## tetragonal Ru2TaV3 (space group P4/mmm, tetragonal)
SG4 results
formation energy per atom: -0.20 eV per atom

## triclinic AlOPSe2Te (space group P1, triclinic)
HSE06 hybrid DFT results
average volume per atom: 26.4 Å³ per atom

## FrK2H3 (space group P-3m1)
HSE06 hybrid DFT results
calculated E_gap: 3.32 eV

## SnPtS2Se2 (space group P-3m1), +2% biaxial strain in the (0001) plane, other dimensions held
r2SCAN+D3(BJ) results
wavenumber of the lowest-lying optical phonon at the Brillouin zone centre (negative if imaginary): 23.26 1/cm

## orthorhombic Al6FeMn3Ni2 (space group Cmmm, orthorhombic)
r2SCAN meta-GGA results
net magnetization: 0.72 Bohr magnetons per atom

## orthorhombic nickel titanium (space group Pmma, orthorhombic), on the lattice of TiPd
DFT (PBEsol) results
wavenumber of the lowest-lying optical phonon at the Brillouin zone centre (negative if imaginary): 91.83 1/cm

## monoclinic Al2Si2Y (space group C2/m, monoclinic)
r2SCAN meta-GGA results
average volume per atom: 17.9 Å³ per atom
measured: Al2Si2Y (P-3m1): volume 20.06 Å³/atom (diffraction)

## ScIn2AuO6 (space group P-1)
DFT (PBEsol) results
modulus of rigidity (Hill average): 59.14 GPa
Young's modulus E in the Hill approximation: 158.7 GPa
ω_max(Γ) of the simulation cell: 643.9 1/cm
mixing energy relative to Sc3AuO6 and In3AuO6 in the P-1 structure: 28.82 meV atom⁻¹
ν_VRH: 0.341
longitudinal wave velocity of the polycrystalline aggregate: 5.605 km/s

## CoNi3Cu2 (space group P2/m)
LDA (VWN) results
N(E) within ~0.2 eV of E_F: 1.145 states/eV per atom
spin polarisation of the electronic states near the Fermi level: -63.86 %
largest atomic spin magnetic moment: 1.626 Bohr magnetons

## orthorhombic Cr4N (space group Cmmm, orthorhombic)
DFT-LDA results
average volume per atom: 9.9 Å³ per atom

## rhombohedral barium hexafluorostannate (space group R-3m, rhombohedral)
HSE06+BSE results
ground-state direct-exciton binding energy: 2.122 eV
lowest optically allowed excitonic transition energy: 6.102 eV
real part of the complex refractive index at 589 nm with excitonic effects: 1.587

## cubic PtZnZr6 (space group Pm-3, cubic)
WC results
N(E) within ~0.2 eV of E_F: 1.300 states/eV per atom